Calculated properties

CaHOF (space group Pmn21) / DFT (PBEsol) / static relative permittivity: 7
TiNb2Sn (space group P42/mmc) / optB88-vdW / DOS within ~0.2 eV of EF: 1.606 states/eV per atom
NiRhMo₂ (space group Pmmm, No. 47) / PET-OMat-S (machine-learned potential) / heat of formation: -0.1 eV atom⁻¹
Sn₄Ge₇Si (space group P3m1, No. 156) / DFT (r2SCAN) / DOS within ~0.4 eV of EF: 0.136 states/eV per atom
ordered Rb₀.₅Cs₀.₅IO₃ (space group Pm, No. 6) / DFT (PBEsol) / compression modulus: 25 GPa
VLaNaO₄ (space group P4/nmm, No. 129) / TM (remark: not the ground state) / magnetization M: 0.1 μ_B/atom
K₂RbTeH (space group P4/mmm, No. 123) / DFT (PBEsol) / hole effective mass mh* harmonically averaged over directions: 0.799 m_e / Voigt–Reuss–Hill shear modulus: 11.81 GPa / E_VRH: 28.48 GPa / stiffness matrix element C11: 34.14 GPa / stiffness matrix element C12: 9.66 GPa
InAsO4 (space group C2221) / DFT (PBEsol) (remark: doubtful: it relaxed to a cell whose proportions differ from the given one's by over 8%) / volume per atom: 15 Å3/atom
TaNbFe (space group Imma) / hybrid DFT (HSE06) / heat of formation: 0.4 eV atom⁻¹
ZrRaO₃ (space group Pm-3m, No. 221) / DD-r2SCANH / computed band-gap energy: 5.6 eV
ordered In₀.₂Al₀.₈Sb (space group I-4m2, No. 119) / DFT (PBEsol) (remark: doubtful) / average high-frequency dielectric constant: 12.81 / zero-frequency electronic refractive index (directional average): 3.579
Pd₅TiP (space group P4/mmm, No. 123) / DFT (PBEsol) / DOS within ~0.2 eV of EF: 0.584 states/eV per atom / Voigt–Reuss–Hill shear modulus: 67.57 GPa / E_VRH: 182.1 GPa / stiffness matrix element C11: 262.9 GPa / stiffness matrix element C12: 186.2 GPa / stiffness matrix element C13: 149.8 GPa
SrO (space group P6₃/mmc, No. 194) / AK13 / computed band-gap energy: 4.8 eV [lab value: SrO (rocksalt, Fm-3m): band gap = 6.1 eV (powder, O K-edge XES and XAS)]
ZnCd₂BeTe₄ (space group R3m, No. 160), (0001) in-plane biaxial strain of +3% / DFT-LDA / computed band-gap energy: 0.8 eV
Sn₂Cs₂O₃ (space group R-3m, No. 166) / DFT (r2SCAN) (remark: without LO-TO splitting) / top zone-centre optical mode: 665 cm-1
CdAgCsTe₂ (space group I-4m2, No. 119) / mBEEF / volume per atom: 35 Å3/atom
ordered SnS₀.₂₅Te₀.₇₅ (space group R-3m, No. 166), +2% axial strain in the [11-20] direction / DFT-LDA (remark: doubtful: differences from other cells or methods may come from unequal k-meshes, smearings or other settings) / minimum optical phonon frequency ω_min at the Γ point (imaginary modes negative): -60.68 cm-1
TiSeTe (space group F-43m, No. 216) / PET-OMAD-S (machine-learned potential) (remark: without LO-TO splitting) / top zone-centre optical mode: 282 cm-1
As₂Se₃ (space group C2/m, No. 12), -1.5% strain along [010], no Poisson relaxation / MACE-MPA-0+D3(BJ) (machine-learned potential) (remark: without LO-TO splitting) / top zone-centre optical mode: 243 cm-1
TiSn₂S₅Se (space group Cm, No. 8) / DFT (r2SCAN) (remark: doubtful: it includes the strain energy of another functional's geometry) / heat of formation: -0.8 eV atom⁻¹
VTiGe₂Si₂ (space group F222, No. 22) / PET-MAD-S 1.6 (machine-learned potential) / Voigt–Reuss–Hill shear modulus: 109.5 GPa / E_VRH: 259.8 GPa / Poisson's ratio (Voigt–Reuss–Hill average): 0.186 / polycrystalline longitudinal elastic wave velocity vl: 6.938 km/s / speed of sound (shear waves, polycrystal): 4.309 km/s / θD from the mean sound velocity: 585.6 K
Bi₂SrS₆ (space group P-31m, No. 162), +2% axial strain in the [1-100] direction / optB86b-vdW / DOS within ~0.2 eV of EF: 0.369 states/eV per atom
ordered CdPbS₁.₅Te₀.₅ (space group R3m, No. 160) / DFT (PBEsol) / hole effective mass mh* harmonically averaged over directions: 0.334 m_e
Cd₂Mg₂KSb₃ (space group R-3m, No. 166) / HISS (remark: doubtful) / electron band mass: 0.29 m_e